Calculated properties

When Na3PS4 in No. 31 is calculated with r2SCAN meta-GGA, the calculated bandgap energy is 3.30 eV. Experiment gives Na3PS4 (P-421c) a band gap of 4.05 eV (powder, UV-vis diffuse reflectance). We ran DFT (PBEsol) on the (10-10) surface of Al3AsSb2 in P63mc (11.0 Å film) and found that its calculated bandgap energy is 0.67 eV. When Cs2MgZnAg2S4 in C222 is calculated with LDA (VWN), the calculated bandgap energy is 2.01 eV. We ran HSE06 hybrid DFT on MgZr3 in No. 69 and found that its calculated bandgap energy is 0.00 eV. We ran N12 on CrGeO4 in No. 109 and found that its calculated bandgap energy is 0.00 eV. When the (100) surface of Ta2Ge in Pnma (13.6 Å film) is calculated with HSE06 hybrid DFT, the calculated bandgap energy is 0.00 eV. Experimentally, bulk Ta2Ge (phase not stated) has a band gap of 0 eV (a metal, no gap). We ran HSE06 hybrid DFT on In5P3As2 in No. 5 and found that its calculated bandgap energy is 0.96 eV. In experiments on In5P3As2 (alloy, F-43m), the band gap is 0.93 eV (film, 4 K, photoluminescence). We ran r²SCAN+SOC on the (0001) surface of AuAl in No. 193 (7.1-Å-thick slab) and found that its calculated bandgap energy is 0.00 eV. Measurements on bulk AuAl (phase not stated) find a band gap of 0 eV (metallic, no gap).